Calculated properties

compound  symmetry  case  theory  result  expt.
AgSO₄  P1̄  -  r2SCAN meta-GGA  lattice parameter a 4.711 angstrom; unit cell dimension b 4.761 angstrom; unit-cell parameter c 8.219 angstrom; crystal density 4.113 g/cm³; average nearest-neighbour interatomic distance 1.592 angstrom  -
CsK₂SbO₄  I4̄2m  at 5 GPa  r2SCAN meta-GGA  lattice parameter a 6.408 angstrom; unit-cell parameter c 7.509 angstrom; crystal density 4.274 g/cm³; average nearest-neighbour interatomic distance 2.192 angstrom; Sb-site bond length averaged over the 4 nearest neighbours 1.876 angstrom  -
Li₂TiN₂  P3̄m1  -1.2% uniaxial strain along [1-100]  r2SCAN meta-GGA  lattice parameter a 3.039 angstrom; unit-cell parameter c 5.389 angstrom; crystal density 3.434 g/cm³; average nearest-neighbour interatomic distance 1.975 angstrom; shortest center-to-vertex distance in the Ti coordination polyhedron 2.086 angstrom; distance from Ti to its farthest first-shell neighbor 2.105 angstrom  -
delafossite CuAlO2  R-3m  -1% uniaxial strain along [0001]  r2SCAN meta-GGA  lattice parameter a 2.850 angstrom; unit-cell parameter c 16.80 angstrom; crystal density 5.165 g/cm³; average nearest-neighbour interatomic distance 1.862 angstrom; shortest center-to-vertex distance in the Cu coordination polyhedron 1.850 angstrom; distance from Cu to its farthest first-shell neighbor 1.850 angstrom  unstrained CuAlO2 (delafossite, R-3m): a = 2.854, c = 16.926 Å (single crystal, hexagonal setting, single-crystal X-ray diffraction), density 5.06 g/cm³